DFT results

crystal	space group	system	method	result	expt.
wurtzite InN	P63mc, #186	-	PBE	elastic stiffness c44 47.04 GPa; Poisson's ratio (Voigt–Reuss–Hill average) 0.309; H_V (empirical estimate) 8.032 GPa; isotropic aggregate V_P 5.377 km/s; speed of sound (shear waves, polycrystal) 2.829 km/s; Θ_D (elastic) 373.0 K	Knoop hardness = 1140 kgf/mm² (wurtzite), Debye temperature = 660 K (wurtzite, calorimetric, calorimetry); InN (P63mc): C44 = 55 GPa (film, grazing-incidence inelastic x-ray scattering)
Cd2AsI	P3m1, #156	-	SevenNet-0 (machine-learned potential)	elastic stiffness c44 2.61 GPa	-
YIn2GaO6	R3, #146	in the unit cell of BiIn2GaO6	PET-MAD-S 1.6 (machine-learned potential)	elastic stiffness c44 60.91 GPa	-
TiMoN2	P3m1, #156	-	PET-OMat-S (machine-learned potential)	elastic stiffness c44 2.76 GPa; Poisson's ratio (Voigt–Reuss–Hill average) 0.458	-